r²SCAN+rVV10 predicts that rhombohedral Mg10Al3O4(NH)2(CN2)8F in R3m has a net spin moment of 0.0 μB per atom. r2SCAN gives trigonal LiMg2IrAg2 in P-3m1 a cell volume per atom of 16 Å^3/atom. r²SCANh predicts that triclinic GeTa2O6 in P1 has a cell volume per atom of 14 Å^3/atom. r2SCAN predicts that Ti5NbC6 in C2/m has a bulk modulus B0 of 272 GPa. r²SCAN+rVV10 gives the (100) facet of tetragonal AlGeAsO6 in P42nm a semilocal ionization energy of 8.64 eV and an EA (semi-local DFT) of 5.90 eV. r2SCAN gives cubic Tb4TaAl12 in Im-3m a cell volume per atom of 20 Å^3/atom. r2SCAN gives trigonal indium orthophosphate in P3121 a bulk modulus B0 of 20 GPa. When InPO4 (Cmcm) is measured, the bulk modulus is 97 GPa (powder, synchrotron XRD in a diamond anvil cell). r²SCAN+rVV10 gives the (20-21) facet of hexagonal Ba3GaN3 in P63/m a surface energy per unit area of 0.7 J/m2. r2SCAN gives orthorhombic perovskite neodymium scandium oxide a crystal density of 6.07 g/cm³ and an energy above the convex hull of competing phases of -47 meV per atom. Experiment gives NdScO3 (Pnma) a density of 6.122 g/cm³ (perovskite, from unit-cell volume). HSE06 predicts that La7Mn7TaO24 in R3 (remark: the magnetic order is undecided) has a largest atom-resolved magnetic moment of 3.30 μB and a magnetization of 0.66 T. r2SCAN gives InAsO4 in Cmcm a crystal density of 5.35 g/cm³, an energy above the convex hull of competing phases of 11 meV per atom and a cohesion energy of 4.33 eV atom⁻¹. derived from HSE06, and from the study of self-trapping (r²SCAN, with the carrier's self-interaction removed), with any spin-orbit correction gives monoclinic strontium gallate in P21 a calculated bandgap with any SOC correction, minus the depth of the hole polaron level of 2.47 eV. r²SCAN+rVV10 gives monoclinic DyY3S6 in P21/m a formation energy of -2.4 eV atom⁻¹. r2SCAN predicts that RaZrO3 in Pm-3m has a cell volume per atom of 15 Å^3/atom. r²SCAN+rVV10 predicts that Ti3Cu2ZnGa6 in P4/mmm has a bulk modulus B0 of 130 GPa. r²SCAN+rVV10 predicts that AgTaO3 in R-3c has a bulk modulus B0 of 202 GPa. r2SCAN gives the (111) facet of orthorhombic aluminum orthotantalate in Pbcn a surface energy per unit area of 1.5 J/m2. r²SCAN+rVV10 predicts that TiSiSe in P4/nmm has a crystal density of 5.28 g/cm³, an energy above the convex hull of competing phases of -11 meV per atom, a cohesion energy of 5.12 eV atom⁻¹ and a density of states at the Fermi energy of 0.13 per eV per atom. r²SCAN+U gives rhombohedral sodium vanadium trioxide in R3m a cell volume per atom of 11 Å^3/atom. Experiment gives NaVO3 (Cc) a volume of 13.74 Å³/atom (diffraction). r²SCAN+rVV10 gives the (101) facet of monoclinic PtRuP8F24 in C2 (remark: perhaps lowered by a distortion) a surface energy per unit area of 0.1 J/m2. r2SCAN predicts that the (010) facet of orthorhombic Mg2In3 in Cmmm (slab: large) has a chlorine adsorption energy calculated with the r²SCAN functional of -0.92 eV. r2SCAN gives the (010) facet of orthorhombic Ga10Si2O19 in Cmc21 a surface energy per unit area of 1.2 J/m2. G0W0 with spin-orbit coupling gives triclinic Zr12O23 in P1 a calculated bandgap energy of 2.5 eV. r²SCAN+rVV10 gives triclinic Ba7Bi2Te4 in P1 a crystal density of 5.55 g/cm³, an energy above the convex hull of competing phases of 99 meV per atom and a cohesion energy of 4.04 eV atom⁻¹.